Calculations on AuBO₃ (C2/c) with r²SCAN+rVV10 yield a formation energy of -1.29 eV per atom.

With r²SCAN, we obtain for Y₃Ni (Pnma) (without spin polarization) a formation energy of -0.20 eV per atom.

With r²SCAN, we obtain for ZrGa₂ (I4/mmm) a formation energy of -0.56 eV per atom.

With r²SCAN+rVV10, we obtain for LaLuSb₂ (R-3m) a formation energy of -1.36 eV per atom.

Calculations on HgSiF₆ (R-3) with r²SCAN yield a formation energy of -2.74 eV per atom.

With r²SCAN, we obtain for Ac₄(AsO₃)₃(AsO₄) (P1) a formation energy of -2.66 eV per atom.

Calculations on CdGeS₃ (Cc) with r²SCAN yield a formation energy of -0.53 eV per atom.

Calculations on BaNiGa₃ (I4mm) with r²SCAN yield a formation energy of -0.39 eV per atom.

Calculations on K₂ZrO₃ (Cmcm) with r²SCAN yield a formation energy of -2.68 eV per atom.

Calculations on ordered GeSe₀.₅S₀.₅ (P2₁/m) with r²SCAN+rVV10 yield a formation energy of -0.24 eV per atom.

With r²SCAN, we obtain for Ca₂V₂O₇ (C2/m) a formation energy of -3.02 eV per atom. Experiment gives Ca2V2O7 (P-1) a formation enthalpy of -3083 kJ/mol, or -2.905 eV/atom (298 K, Kubaschewski's thermochemical tables).

With r²SCAN, we obtain for Th3PoO8 (Pm-3m) a formation energy of -3.38 eV per atom.

With r²SCAN+rVV10, we obtain for LiGaI₂ (I4₁/amd) a formation energy of -0.80 eV per atom.

Calculations on CoNiSb (Cmcm) with r²SCAN yield a formation energy of 0.11 eV per atom.

Calculations on MgGaB₃ (R-3m) with r²SCAN yield a formation energy of -0.01 eV per atom.

With r²SCAN+rVV10, we obtain for SrYO₂Cl (Cmcm) a formation energy of -3.25 eV per atom.

Calculations on CaGdPd6 (Pmma) with r²SCAN yield a formation energy of -0.69 eV per atom.

Calculations on Sc₂Co₂Ga₁₀H (Fmm2) (without spin polarization) with r²SCAN yield a formation energy of -0.33 eV per atom.

Calculations on Th₂TcCuSb₄ (P-4m2) with PBEsol yield a formation energy of -0.47 eV per atom.

Calculations on Sc2Pt2Hg (P4mm) with r²SCAN yield a formation energy of -1.01 eV per atom.

With r²SCAN+rVV10, we obtain for Y₄ON₃ (Pm-3m) a formation energy of -2.38 eV per atom.

With PBEsol, we obtain for NaCuO₂ (C2/m) a formation energy of -1.01 eV per atom.

With PBE, we obtain for 1T-LiTiS₂ a formation energy of -1.45 eV per atom.

With r²SCAN, we obtain for Mg (P63/mmc) a formation energy of 0.13 eV per atom.

With PBE, we obtain for RbZrRh₅As₂ (P4/mmm) a formation energy of -0.62 eV per atom.

Calculations on AlSbO₄ (P-42₁m) with r²SCAN yield a formation energy of -2.31 eV per atom.

Calculations on W₂Si₃ (I4/mmm) with r²SCAN yield a formation energy of -0.05 eV per atom.

With PBE, we obtain for LaTaN₂ (P4/nmm) a formation energy of -1.08 eV per atom.

With r²SCAN, we obtain for HfGeS (P4/nmm) a formation energy of -1.18 eV per atom.

With r²SCAN+rVV10, we obtain for Ba3Sc2O5Cl2 (I4/mmm) a formation energy of -3.45 eV per atom.

Calculations on RbNdTi₂O₆ (P4/mmm) with r²SCAN yield a formation energy of -3.25 eV per atom.

Calculations on LiNbO3-type MgSnO₃ with r²SCAN+rVV10 yield a formation energy of -2.38 eV per atom.